Simulation summary

Formula	Symmetry	Case	Theory	Remark	Result	measured
HfTiNb2O8	I-42m	-	PBEsol	doubtful	net spin moment 0.17 μB per atom	-
NbSe2Br2	C2/m	(001)-plane biaxial strain: +2.4%	HSE06@PBE	-	theoretical Eg 1.20 eV	-
HfSnS4	Pc	-	PW91	-	electron effective mass 0.53 m_0	-
CuAu-ordered GaP0.5As0.5	-	-	PBE	doubtful	εs 14.9	-
Li8SnO6	R-3	-	PBE+U	-	volume 9.3 Å³ per atom	volume 8.77 Å³/atom (diffraction)
ordered AlP0.4As0.6	R3m	(0001)-plane biaxial strain: +1%	PBE+D3(BJ)	-	electron effective mass 0.35 m_0	-
ordered W0.5Mo0.5N	P3m1	(10-10)-plane biaxial strain: -1.5%	LDA	doubtful: the average over energy may be far from the value at the Fermi level itself, and can even change the other way	DOS near EF (about ±0.2 eV) 0.623 states/eV per atom	-
rhombohedral perovskite KNbO3	-	-1.6% [11-20] uniaxial strain	PBE	-	volume 13.4 Å³ per atom	unstrained KNbO3 (P4mm): volume 12.98 Å³/atom (diffraction)
Ag3Zn3Sn2	Pmm2	-	PBE+SOC	doubtful: it includes the strain energy of another functional's geometry	heat of formation 0.06 eV/atom	-
K2PtBr4	P4/mmm	(001)-plane biaxial strain: +1.6%	PET-OMat-S (machine-learned potential)	without LO-TO splitting	highest optical phonon frequency at Γ 219 cm⁻¹	unstrained K2PtBr4 (P4/mmm): highest zone-centre phonon 232 cm⁻¹ (powder, far-infrared transmission)
CsKSiF6	F-43m	+0.75% uniaxial strain along [110]	HSE06@PBE	-	theoretical smallest direct gap 9.416 eV	-
HfPdTe4	P2/m	-	rev-vdW-DF2	-	DOS near EF (about ±0.2 eV) 0.467 states/eV per atom	-